DFT results

DFT (r2SCAN) run on KRh5P3 (space group Cmcm, No. 63) finished: ΔH_f = -0.63 eV atom⁻¹
r2SCAN+rVV10 run on In2WO4 (space group C2, No. 5) finished: atomic volume = 18.6 Å³/atom
r2SCAN+rVV10 run on Ba4AgSc2O7Br2 (space group I4mm) finished: average surface energy of the equilibrium crystal shape = 0.45 J m-2, surface area fraction of the dominant form on the equilibrium crystal shape = 68 %, equilibrium morphology flatness = 4.01, degree of elongation of the equilibrium particle shape = 1, equilibrium morphology sphericity = 0.67, formation energy of a 5-nanometer particle = -2.797 eV atom⁻¹
hybrid DFT (HSE06) run on Mg29Ga2Te32 (space group P-42m, No. 111) finished: theoretical energy gap = 1.93 eV
DFT (r2SCAN) run on kyawthuite (BiSbO4) (space group C2/c, No. 15) finished: atomic volume = 13.1 Å³/atom; vs measured: volume 12.86 Å³/atom (293 K, diffraction)
DFT-PBEsol run on Mo3C (space group P4/nmm, No. 129) finished: ρ = 9.75 g/cm³, energy relative to competing phases = 126 meV/atom, electronic density of states at the Fermi level N(E_F) = 0.50 per eV per atom
DFT (r2SCAN) run on Sr2CaPtAsTe2 (space group P63/mmc, No. 194) finished: ρ = 5.97 g/cm³, energy relative to competing phases = 80 meV/atom, cohesive energy = 4.26 eV atom⁻¹, electronic density of states at the Fermi level N(E_F) = 0.37 per eV per atom
r2SCAN+U run on MgWO4 (space group Cmmm, No. 65) finished: atomic volume = 11.1 Å³/atom; vs measured: MgWO4 (P2/c): volume 10.98 Å³/atom (diffraction)
hybrid DFT (HSE06) run on AgAl2PS6 (space group Fdd2) finished: ΔH_f = -0.73 eV atom⁻¹
derived from HSE06, and from the study of doping limits (r2SCAN+rVV10, against HSE06's band edges) run on Ga4GeSb2Te (space group I-42m, No. 121) finished: Fermi energy range ΔE_F between the two doping limits = 0.39 eV
r2SCAN+U run on NiAlCrO4 (space group Imma, No. 74) finished: site magnetic moment (max.) = 2.43 μ_B, saturation magnetisation μ_0M_s = 0.00 T, energy gain of the FM state over the most stable alternative spin configuration = -16 meV per magnetic atom
r2SCAN+rVV10 run on CuNiVO4 (space group Cmcm) finished: ΔH_f = -1.76 eV atom⁻¹
r2SCAN+rVV10 run on Pt2ZnAl (space group P4/mmm, No. 123), (102) surface finished: surface energy per unit area = 1.57 J m-2
hybrid DFT (HSE06) run on YBi2CuO4Br2 (space group I-4m2, No. 119) finished: magnetic moment = 0.00 μ_B/atom
r2SCAN+U run on Ca8Ti7H4O20 (space group P1) finished: modulus of rigidity = 69 GPa, modulus of elasticity = 174 GPa
r2SCAN+rVV10 run on Mg18GeSe13S6 (space group R-3, No. 148) finished: atomic volume = 19.5 Å³/atom
DFT (r2SCAN) run on RaRhAl4 (space group P4/nbm, No. 125) finished: atomic volume = 24.6 Å³/atom
r2SCAN+rVV10 run on AgAsSe (space group Pnma) finished: ΔH_f = -0.06 eV atom⁻¹
r2SCAN+rVV10 run on Bi2B3Br3 (space group P1), (101) surface finished: surface energy per unit area = 0.14 J m-2
DFT-PBEsol run on ScIn3S6 (space group R3, No. 146) finished: ρ = 4.46 g/cm³
r2SCAN+U with 0 eV on Co and 0 eV on V run on CoVO3 (space group P-1, No. 2), u: Co 0 V 0 finished: overpotential for water oxidation to O₂ = 0.60 V, free energy change from *OH to *O = 1.48 eV, Gibbs free energy of OH adsorption = 0.15 eV
DFT (r2SCAN) run on In(SeO4)(OH) (space group Pnma, No. 62) finished: ρ = 4.39 g/cm³, energy relative to competing phases = -14 meV/atom, cohesive energy = 3.82 eV atom⁻¹
DFT (r2SCAN) run on GaZr2SiTe2 (space group P-4m2, No. 115) finished: magnetic moment = 0.00 μ_B/atom
DFT (r2SCAN) run on Nb4W2AgBi (space group Cmcm) finished: atomic volume = 19.5 Å³/atom